{"formula": "RhCu5", "sg": "R32", "xc": "HSE06 hybrid DFT", "theoretical electronic band gap [eV]": 0.0}
{"formula": "Rh3CuIn4", "sg": "P4/mmm, #123", "xc": "r2SCAN meta-GGA", "ΔHf [eV atom⁻¹]": -0.4}
{"formula": "2H-WSe2", "sg": "P63/mmc", "case": "-0.5% uniaxial strain along [11-20]", "measured": "unstrained WSe2 (P63/mmc): smallest direct gap 1.62 eV (spectroscopic ellipsometry)", "xc": "HSEsol", "theoretical minimum direct band gap [eV]": 1.952}
{"formula": "Mg2BN2Br", "sg": "C2/c, #15", "case": "2 GPa", "xc": "DFT (PBEsol)", "average volume per atom [Å3/atom]": 15}
{"formula": "Al3GaPNAs2", "sg": "Amm2, #38", "xc": "DFT (PBEsol)", "largest normal-mode wavenumber at the simulation cell's Brillouin-zone center [cm⁻¹]": 594.2, "alloy formation enthalpy from the Amm2 parent compounds Al3GaN2As2 and Al3GaP2As2 [meV/atom]": 87.10}
{"formula": "InCu2Sb", "sg": "Pmmm, #47", "xc": "SevenNet-l3i5 (machine-learned potential)", "remark": "doubtful: it relaxed to a cell whose proportions differ from the given one's by over 8%", "average volume per atom [Å3/atom]": 20}
{"formula": "Sn4SSeTe2", "sg": "R-3m", "xc": "r2SCAN meta-GGA", "lowest optical phonon frequency at Γ (imaginary shown as negative) [cm⁻¹]": -64.15}
{"formula": "Ni2B", "sg": "I4/mcm, #140", "case": "uniaxial strain ε = -2.4% along [001]", "xc": "r2SCAN meta-GGA", "mean transverse strain ε_trans [%]": 0.693}
{"formula": "Ca2La4PdPt5", "sg": "I4/mmm, #139", "xc": "HSE06 hybrid DFT", "average volume per atom [Å3/atom]": 24}
{"formula": "VTlF3", "sg": "Pm-3m, #221", "xc": "r2SCAN meta-GGA", "magnetization M [μ_B/atom]": 0.0}
{"formula": "Co2NbSi2", "sg": "I4/mmm, #139", "case": "+2.4% (100) biaxial strain", "xc": "HSE06 hybrid DFT", "remark": "without LO-TO splitting", "highest phonon wavenumber at q = 0 (without LO–TO splitting) [cm⁻¹]": 523}
{"formula": "CuAuZnGeSe4", "sg": "I-4, #82", "xc": "DFT (PBEsol)", "lowest optical phonon frequency at Γ (imaginary shown as negative) [cm⁻¹]": 23.77}
{"formula": "monoclinic Ga2O3", "case": "-1.2% (100) biaxial strain", "xc": "PET-OMat-S (machine-learned potential)", "energy relative to the unstrained structure [meV/atom]": 2.245, "average in-plane stress (σxx + σyy)/2 (tensile > 0) [GPa]": -2.776}
{"formula": "NiHfN2", "sg": "I4_1/amd, #141", "xc": "DFT (PBEsol)", "remark": "not the ground state; doubtful; without LO-TO splitting", "highest phonon wavenumber at q = 0 (without LO–TO splitting) [cm⁻¹]": 616}
{"formula": "gray As", "sg": "R-3m, #166", "case": "uniaxially strained by -3% along [11-20], zero transverse strain", "xc": "LDA (VWN)", "N(E) within ~0.2 eV of EF [states/eV per atom]": 0.134}
{"formula": "BeHg3S4", "sg": "I-42m, #121", "xc": "r2SCAN meta-GGA", "average volume per atom [Å3/atom]": 22}
{"formula": "Mg2CdHgTe4", "sg": "I-4, #82", "xc": "SevenNet-0 (machine-learned potential)", "stiffness matrix element C44 [GPa]": 15.46, "νH": 0.360, "vL (polycrystal) [km s⁻¹]": 3.174, "aggregate shear-wave velocity VS [km s⁻¹]": 1.484, "Debye temperature (elastic) [K]": 151.3}
{"formula": "Hf2Ti2CN3", "sg": "Pmmm, #47", "case": "lattice parameters set to Hf2Zr2CN3 values", "xc": "r2SCAN meta-GGA", "λep": 0.674, "electronic MFP λe (T = 300 K) [nm]": 3.683}
{"formula": "HfMn2Pt9", "sg": "P-3m1", "xc": "HSE06 hybrid DFT", "theoretical electronic band gap [eV]": 0.0}
{"formula": "TiSn2O6", "sg": "P-31m, #162", "xc": "RPA@r2SCAN", "ΔHf [eV atom⁻¹]": -2.2}
{"formula": "GaGeP", "sg": "P3m1", "case": "+3% shear strain between [0001] and [11-20]", "xc": "PET-OMat-S (machine-learned potential)", "remark": "without LO-TO splitting", "highest phonon wavenumber at q = 0 (without LO–TO splitting) [cm⁻¹]": 353}
{"formula": "Ga3AsBi2", "sg": "P3m1, #156", "xc": "DFT-LDA", "N(E) within ~0.2 eV of EF [states/eV per atom]": 0.118}
{"formula": "Zr2TaC3", "sg": "Immm", "xc": "r2SCAN meta-GGA", "bulk resistivity at room temperature [micro-ohm cm]": 18}
{"formula": "BSiAsN4", "sg": "R3, #146", "xc": "DFT (PBEsol)", "ΔHf [eV atom⁻¹]": -0.5}
{"formula": "Ge2N2O", "sg": "Cmc2_1, #36", "case": "uniaxial strain ε = -2% along [010]", "measured": "unstrained Ge2N2O (Cmc21): volume 13.68 Å³/atom (diffraction)", "xc": "BLYP", "average volume per atom [Å3/atom]": 15}
{"formula": "CuAu2Zn", "sg": "P4/mmm, #123", "xc": "r2SCAN meta-GGA", "mass density [g/cc]": 14.41, "average nearest-neighbor distance ⟨dNN⟩ [Å]": 2.721, "unit-cell parameter a [Å]": 4.111, "cell length c [Å]": 3.565, "mean distance d_avg of the 12 nearest atoms from the Cu site [Å]": 2.783}
{"formula": "NaLi2Se8S", "sg": "Imm2, #44", "xc": "HSE06 hybrid DFT", "average volume per atom [Å3/atom]": 24}
{"formula": "TaCrSiC3", "sg": "P3m1", "xc": "DFT (PBEsol)", "average volume per atom [Å3/atom]": 12}
{"formula": "InGa2Al3As6", "sg": "P3m1, #156", "case": "+4.5% (0001) biaxial strain", "xc": "r2SCAN meta-GGA", "energy relative to the unstrained structure [meV/atom]": 44.65, "average in-plane stress (σxx + σyy)/2 (tensile > 0) [GPa]": 6.183}
{"formula": "YGa", "sg": "Cmcm, #63", "measured": "formation enthalpy -140 kJ/mol (powder, high-temperature direct synthesis calorimetry)", "xc": "DFT (PBEsol)", "ΔHf [eV atom⁻¹]": -0.7}
{"formula": "alpha-V2O5", "case": "ε_biax = +3% in the (100) plane, all other strains zero", "measured": "unstrained V2O5 (Pmmn): smallest direct gap 2.3 eV (powder, diffuse reflectance)", "xc": "HSE06 hybrid DFT", "theoretical minimum direct band gap [eV]": 3.823}
{"formula": "Cs2Ca2SbAs", "sg": "P4mm", "xc": "r2SCAN meta-GGA", "unit-cell parameter a [Å]": 5.309, "cell length c [Å]": 8.591, "mass density [g/cc]": 3.721, "average nearest-neighbor distance ⟨dNN⟩ [Å]": 3.316, "mean bond length at the Sb site for 4-fold coordination [Å]": 3.151}